[PET-OMat-S (machine-learned potential)] Ta2NbC3 in P-6, hexagonal: volume = 12.3 Å³ per atom
[SevenNet-0 (machine-learned potential)] Ag2TaNbO6 in R3, rhombohedral: volume = 12.7 Å³ per atom
[EAM (force field)] CoNiCu2 in P3m1, trigonal, (0001) biaxial strain, ε = -2%: volume = 11.2 Å³ per atom
[PBEsol] CdBe4SSe4 in Imm2, orthorhombic: volume = 18.1 Å³ per atom
[Stillinger-Weber (force field)] Cd6Se5Te in Cm, monoclinic, (010) biaxial strain, ε = +0.75%: volume = 28.9 Å³ per atom
[rigid-ion Morse (force field)] MgZn3O4 in Cm, monoclinic, Cm configuration, 46% heteroatomic pairs: volume = 11.7 Å³ per atom
[PET-OMAD-S (machine-learned potential)] Au2In3Sb in R3m, rhombohedral, (0001) biaxial strain, ε = -0.75%: volume = 23.9 Å³ per atom
[PBEsol] Tl2SnSe3 in P-1, triclinic: volume = 29.3 Å³ per atom [observed: Tl2SnSe3 (Pnma): volume 29.10 Å³/atom (diffraction)]